Simulation summary

Within DFT-r2SCAN, tetragonal CuOPdSb (P4/nmm) is found to have a density of 7.026 g/cm³, a mean distance to the nearest neighbour of 2.312 Å, a lattice constant a of 3.928 Å, a lattice constant c of 9.426 Å and a mean distance from the Sb site to its 5 nearest neighbours of 2.662 Å.
Mg2SnGeP4 (I-4) was studied in DFT-r2SCAN, where its density equals 3.211 g/cm³, its mean distance to the nearest neighbour equals 2.411 Å, its lattice constant a equals 5.827 Å, its lattice constant c equals 11.09 Å and its mean distance from the Mg site to its 4 nearest neighbours equals 2.545 Å.
cubic As4Zr3 (I-43d) was studied in DFT-r2SCAN, where its density equals 6.993 g/cm³, its mean distance to the nearest neighbour equals 2.788 Å, its lattice constant a equals 8.166 Å and its mean distance from Zr to its 8 nearest neighbours equals 2.827 Å.
tetragonal Cd2CoNi (P4/mmm) was studied in DFT-r2SCAN, where its density equals 9.379 g/cm³, its mean distance to the nearest neighbour equals 2.701 Å, its lattice constant a equals 2.937 Å, its lattice constant c equals 7.030 Å and its mean distance from the Cd site to its 12 nearest neighbours equals 2.793 Å.
cubic Co4ErMn (F-43m) was studied in DFT-PBEsol, where its density equals 9.711 g/cm³, its mean distance to the nearest neighbour equals 2.529 Å, its lattice constant a equals 6.791 Å and its mean distance from the Er site to its 16 nearest neighbours equals 2.848 Å.
tetragonal CdHgSe8Zn6 (P-42m) was studied in DFT-HSE06, where its density equals 5.646 g/cm³, its mean distance to the nearest neighbour equals 2.501 Å, its lattice constant a equals 5.815 Å, its lattice constant c equals 11.63 Å and its mean distance from the Hg site to its 4 nearest neighbours equals 2.639 Å.
Within DFT-PBEsol, tetragonal Cd2Pd (I4/mcm) is found to have a density of 9.603 g/cm³, a mean distance to the nearest neighbour of 2.751 Å, a lattice constant a of 6.371 Å, a lattice constant c of 5.645 Å and a mean distance from the Cd site to its 15 nearest neighbours of 3.203 Å.
tetragonal MgNb2Sc (P4/mmm) was studied in DFT-r2SCAN, where its density equals 5.421 g/cm³, its mean distance to the nearest neighbour equals 2.924 Å, its lattice constant a equals 4.136 Å, its lattice constant c equals 4.568 Å and its mean distance from the Mg site to its 12 nearest neighbours equals 3.029 Å.
orthorhombic AuNbPd (Cmme) was studied in DFT-r2SCAN, where its density equals 13.14 g/cm³, its mean distance to the nearest neighbour equals 2.814 Å, its lattice constant a equals 4.012 Å, its lattice constant b equals 4.014 Å, its lattice constant c equals 12.44 Å and its mean distance from the Pd site to its 12 nearest neighbours equals 2.817 Å.
Within DFT-r2SCAN, TiPtAl2 (Fm-3m) is found to have a density of 8.258 g/cm³, a mean distance to the nearest neighbour of 2.687 Å, a lattice constant a of 6.204 Å and a mean distance from the Pt site to its 8 nearest neighbours of 2.687 Å.
orthorhombic BaCoO2 (Cmcm) was studied in DFT-r2SCAN, where its density equals 5.852 g/cm³, its mean distance to the nearest neighbour equals 2.041 Å, its lattice constant a equals 4.095 Å, its lattice constant b equals 16.29 Å, its lattice constant c equals 3.885 Å and its mean distance from the Co site to its 4 nearest neighbours equals 1.895 Å.
orthorhombic CGa4O4 (Cmc2_1) was studied in DFT-r2SCAN, where its density equals 4.823 g/cm³, its mean distance to the nearest neighbour equals 1.875 Å, its lattice constant a equals 5.952 Å, its lattice constant b equals 8.778 Å, its lattice constant c equals 9.356 Å and its mean distance from Ga to its 4 nearest neighbours equals 1.904 Å.
orthorhombic Ag5CdHf6 (Cmm2) was studied in DFT-r2SCAN, where its density equals 12.17 g/cm³, its mean distance to the nearest neighbour equals 2.881 Å, its lattice constant a equals 4.837 Å, its lattice constant b equals 14.52 Å, its lattice constant c equals 6.694 Å and its mean distance from the Cd site to its 14 nearest neighbours equals 3.119 Å.
Within DFT-r2SCAN, D019 WIr3 (P63/mmc) is found to have a density of 21.86 g/cm³, a mean distance to the nearest neighbour of 2.713 Å, a lattice constant a of 5.507 Å, a lattice constant c of 4.399 Å and a mean distance from the W site to its 12 nearest neighbours of 2.734 Å. In experiments on it, a = 5.496, c = 4.39 Å (diffraction).
Within DFT-r2SCAN, GaB4As4Sb (Imm2) is found to have a density of 5.477 g/cm³, a mean distance to the nearest neighbour of 2.157 Å, a lattice constant a of 3.553 Å, a lattice constant b of 3.558 Å, a lattice constant c of 25.64 Å and a mean distance from the As site to its first shell of neighbours of 2.123 Å.
Within DFT-r2SCAN, monoclinic LuN3W (P2_1/m) is found to have a density of 8.988 g/cm³, a mean distance to the nearest neighbour of 1.959 Å, a lattice constant a of 5.653 Å, a lattice constant b of 3.472 Å, a lattice constant c of 7.752 Å and a β of the conventional cell of 103.3 °.
Within DFT-r2SCAN, tetragonal C4Ti4W (I4/m) is found to have a density of 7.005 g/cm³, a mean distance to the nearest neighbour of 2.058 Å, a lattice constant a of 6.788 Å, a lattice constant c of 4.356 Å and a mean distance from the W site to its 4 nearest neighbours of 2.120 Å.
orthorhombic GeHfO4 (P2_12_12) was studied in DFT-r2SCAN, where its density equals 8.162 g/cm³, its mean distance to the nearest neighbour equals 1.911 Å, its lattice constant a equals 4.623 Å, its lattice constant b equals 5.025 Å, its lattice constant c equals 5.519 Å and its mean distance from the Hf site to its 6 nearest neighbours equals 2.075 Å.
Within DFT-r2SCAN, tetragonal LiMg2Ni (P4/mmm) is found to have a density of 3.012 g/cm³, a mean distance to the nearest neighbour of 2.735 Å, a lattice constant a of 4.492 Å, a lattice constant c of 3.121 Å and a mean distance from the Li site to its 14 nearest neighbours of 2.916 Å.
Within DFT-r2SCAN, Ga4BSb5 (Imm2) is found to have a density of 5.647 g/cm³, a mean distance to the nearest neighbour of 2.508 Å, a lattice constant a of 4.198 Å, a lattice constant b of 21.08 Å, a lattice constant c of 5.969 Å and a mean distance from the Ga site to its 4 nearest neighbours of 2.637 Å.
trigonal Ba3O2Te (P-3m1) was studied in DFT-HSE06, where its density equals 5.846 g/cm³, its mean distance to the nearest neighbour equals 2.933 Å, its lattice constant a equals 4.197 Å, its lattice constant c equals 10.64 Å and its mean distance from the Te site to its 6 nearest neighbours equals 3.355 Å.
PbFI (P4/nmm) was studied in DFT-HSE06, where its density equals 6.682 g/cm³, its mean distance to the nearest neighbour equals 2.835 Å, its lattice constant a equals 4.204 Å, its lattice constant c equals 9.929 Å and its mean distance from the I site to its 13 nearest neighbours equals 3.829 Å. When it is measured, a = 4.235, c = 8.81 Å (PbFCl type).
Cd2HgBeS4 (R3m) was studied in DFT-PBEsol, where its density equals 5.285 g/cm³, its mean distance to the nearest neighbour equals 2.357 Å, its lattice constant a equals 3.941 Å, its lattice constant c equals 39.43 Å and its mean distance from the Be site to its 4 nearest neighbours equals 2.268 Å.
Within DFT-r2SCAN, tetragonal Ba3Br4I4Sr (I4mm) is found to have a density of 4.819 g/cm³, a mean distance to the nearest neighbour of 3.303 Å, a lattice constant a of 7.263 Å, a lattice constant c of 17.33 Å, a mean distance from Ba to its 9 nearest neighbours of 3.542 Å and a mean distance from Sr to its 9 nearest neighbours of 3.498 Å.
cubic NTaV3 (Pm-3m) was studied in DFT-r2SCAN, where its density equals 9.157 g/cm³, its mean distance to the nearest neighbour equals 2.155 Å, its lattice constant a equals 3.980 Å and its mean distance from the V site to its 2 nearest neighbours equals 1.990 Å.
Within DFT-PBEsol, orthorhombic Ba2GeMn4Pb3 (Amm2) (remark: not the ground state) is found to have a density of 7.893 g/cm³, a mean distance to the nearest neighbour of 2.775 Å, a lattice constant a of 6.524 Å, a lattice constant b of 6.528 Å, a lattice constant c of 11.74 Å and a mean distance from Ge to its 4 nearest neighbours of 2.482 Å.
orthorhombic Li2NaS2Se2V (Cmm2) was studied in DFT-r2SCAN, where its density equals 2.034 g/cm³, its mean distance to the nearest neighbour equals 2.336 Å, its lattice constant a equals 8.276 Å, its lattice constant b equals 8.851 Å, its lattice constant c equals 6.905 Å and its mean distance from Li to its 4 nearest neighbours equals 2.506 Å.
rhombohedral AsH4P3Ra4 (R3m) was studied in DFT-r2SCAN, where its density equals 5.387 g/cm³, its mean distance to the nearest neighbour equals 1.965 Å, its lattice constant a equals 10.23 Å, its lattice constant c equals 10.99 Å, its mean distance from As to its nearest neighbour equals 1.539 Å and its mean distance from P to its nearest neighbour equals 1.441 Å.
tetragonal Ga4TiV2 (I4/mmm) was studied in DFT-r2SCAN, where its density equals 6.936 g/cm³, its mean distance to the nearest neighbour equals 2.568 Å, its lattice constant a equals 6.328 Å, its lattice constant c equals 5.125 Å and its mean distance from the Ti site to its 4 nearest neighbours equals 2.676 Å.
orthorhombic B4Co4Fe2NiPt (Amm2) was studied in DFT-r2SCAN, where its density equals 9.561 g/cm³, its mean distance to the nearest neighbour equals 2.092 Å, its lattice constant a equals 4.298 Å, its lattice constant b equals 7.190 Å, its lattice constant c equals 7.244 Å and its mean distance from Ni to its 15 nearest neighbours equals 2.470 Å.
Within DFT-HSE06, Ag2InAlSe4 (I-4) is found to have a density of 5.282 g/cm³, a mean distance to the nearest neighbour of 2.494 Å, a lattice constant a of 6.084 Å, a lattice constant c of 11.44 Å and a mean distance from the Al site to its 4 nearest neighbours of 2.400 Å.
rhombohedral Al2As4Bi3In5 (R3m) was studied in DFT-r2SCAN, where its density equals 5.982 g/cm³, its mean distance to the nearest neighbour equals 2.659 Å, its lattice constant a equals 4.424 Å, its lattice constant c equals 76.38 Å and its mean distance from the Bi site to its 4 nearest neighbours equals 2.805 Å.